| formula | symmetry | theory | average volume per atom [A^3/atom] | expt. |
|---|---|---|---|---|
| orthorhombic OsS2 | Pnnm | GGA-PBE | 16 | OsS2 (Pa-3): volume 14.79 Å³/atom (diffraction) |